| Compound | Space group | Case | Method | Remark | Result | measured |
|---|---|---|---|---|---|---|
| CoFeBaP2 | I-4m2, tetragonal | - | HSE03 | - | DOS within ~0.4 eV of E_F 0.299 states/eV per atom | - |
| PdB | Pnma | - | PBEsol+DMFT | - | maximum long-time d-shell magnetic moment in the paramagnetic phase 0.000 Bohr magnetons; max. d-shell μ_inst 0.865 Bohr magnetons; m*/m_band 1.033 | - |
| ZnAuLa2Si2 | P-6m2, hexagonal | - | PBEsol | - | average volume per atom 22 Å3/atom | - |
| PdLuLiGe | F-43m, cubic | - | HSE06 | - | a 6.415 angstrom; ρ 9.081 g/cm³; mean NN distance 2.778 angstrom; average distance between Ge and its 8 nearest neighbours 2.778 angstrom | - |
| Co4NbMn | Pmma, orthorhombic | 2 + 2 superlattice | MACE-MPA-0 (machine-learned potential) | - | Hill-averaged shear modulus G_H 71.83 GPa; Hill Young's modulus E_H 189.8 GPa; polycrystalline Poisson's ratio ν (Hill average) 0.322; aggregate compressional wave velocity V_P 5.652 km s⁻¹; isotropic aggregate V_S 2.899 km s⁻¹; θ_D from elastic constants 417.4 K | - |
| SnGeSeTe | R3m, rhombohedral | - | revTPSS | - | directionally averaged hole effective mass (harmonic mean) 0.171 m0 | - |
| Mg2SrAs2 | I4/mmm, tetragonal | - | HSE06 | - | average electron effective mass 0.26 m0 | - |
| Fe2Mn2NbTa | Pmma, orthorhombic | 2 + 2 superlattice | r2SCAN | - | average volume per atom 13 Å3/atom | - |
| CoTiGe | Pnma, orthorhombic | - | PET-OMat-S (machine-learned potential) | - | bulk modulus K 156 GPa | - |
| Ag2ZnCdInGa | Pm | 1 + 1 superlattice | PBEsol | - | DOS within ~0.4 eV of E_F 0.313 states/eV per atom | - |
| Hg2ZnTeSe2 | Cmc2_1, orthorhombic | - | MACE-MPA-0 (machine-learned potential) | - | average volume per atom 30 Å3/atom | - |
| Pd3Se | Cmcm, orthorhombic | - | TASK | - | DOS within ~0.4 eV of E_F 0.482 states/eV per atom | - |
| TaNi2Al | Fm-3m | - | PBEsol | - | polycrystalline Poisson's ratio ν (Hill average) 0.369; aggregate compressional wave velocity V_P 5.280 km s⁻¹; isotropic aggregate V_S 2.404 km s⁻¹; θ_D from elastic constants 343.4 K | Debye temperature 299 K (calorimetric, low-temperature specific heat) |
| GaAlTiCd | Pmm2, orthorhombic | 2 + 2 superlattice | r2SCAN | - | DOS within ~0.4 eV of E_F 0.352 states/eV per atom; polycrystalline Poisson's ratio ν (Hill average) 0.248; aggregate compressional wave velocity V_P 5.447 km s⁻¹; isotropic aggregate V_S 3.155 km s⁻¹; θ_D from elastic constants 407.9 K | - |
| NaPoSe2 | I4_1/amd, tetragonal | - | HSE06 | - | DOS within ~0.4 eV of E_F 0.177 states/eV per atom | - |
| PbSeS | P2_12_12, orthorhombic | 2 + 2 superlattice | rSCAN | - | onset of the high-absorption region (α ≥ 10/μm) 1.415 eV; 589 nm reflectivity 29.86 %; refractive index at 589 nm 3.224; optical extinction coefficient at a wavelength of 589 nm 0.738; refractive index at 193 nm 1.468; optical extinction coefficient at a wavelength of 193 nm 1.799 | - |
| AuZn2 | Fm-3m | - | r2SCAN | - | average volume per atom 18 Å3/atom | - |
| AuAgRb2C4 | P-4m2, tetragonal | 2 + 2 superlattice | PBEsol | - | average volume per atom 26 Å3/atom | - |
| GdLuCu2Si2 | P-3m1 | 1 + 1 superlattice | MACE-MPA-0 (machine-learned potential) | - | Hill-averaged shear modulus G_H 53.16 GPa; Hill Young's modulus E_H 132.6 GPa; highest Gamma-point phonon wavenumber of the calculated cell 296.1 cm^-1; polycrystalline Poisson's ratio ν (Hill average) 0.247; aggregate compressional wave velocity V_P 4.507 km s⁻¹; isotropic aggregate V_S 2.611 km s⁻¹ | - |
| Ag4Au2PtNi | Pm, monoclinic | 1 + 1 superlattice | MACE-MPA-0 (machine-learned potential) | - | ΔH_f 0.1 eV per atom | - |
| YGe2 | P6/mmm, hexagonal | - | HSE12s | - | DOS within ~0.4 eV of E_F 0.412 states/eV per atom | - |
| TaNi3 | Pmmn | - | r2SCAN | - | average volume per atom 12 Å3/atom | volume 12.22 Å³/atom (diffraction) |
| TaMo3 | Immm | - | PBEsol | - | DOS within ~0.4 eV of E_F 0.507 states/eV per atom | - |
| AgCo4 | R-3m, rhombohedral | - | PBEsol+DMFT | - | calculated E_g 0.0 eV | - |
| YLu | P-6m2 | 3 + 3 superlattice | r2SCAN-L | - | calculated E_g 0.0 eV | - |
| AgCu2I4 | P-42m | - | rSCAN | - | DOS within ~0.4 eV of E_F 0.776 states/eV per atom | - |
| tetragonal barium titanium oxide | P4mm, tetragonal | - | HSE06 | - | calculated E_g 3.3 eV | band gap 3.3 eV (perovskite, approximate) |
| B2AsP | P-4m2 | 1 + 1 superlattice | GFN1-xTB (tight binding) | doubtful | average electron effective mass 0.43 m0 | - |
| Ta3Nb3Zn2 | R32 | 1 + 1 superlattice | SevenNet-0 (machine-learned potential) | - | bulk modulus K 173 GPa | - |
| Ti2Co4CuRh | P4/mmm | 1 + 1 superlattice | TM | - | magnetic moment 0.4 μ_B/atom | - |
| AuAgCuPt2Ba | Pma2, orthorhombic | 2 + 2 superlattice | HSE06 | - | calculated E_g 0.0 eV | - |
| CrCoSi | P63/mmc | - | LAK | - | DOS within ~0.4 eV of E_F 0.538 states/eV per atom; spin polarization near the Fermi level 1.60 %; maximum local spin moment 2.464 Bohr magnetons | - |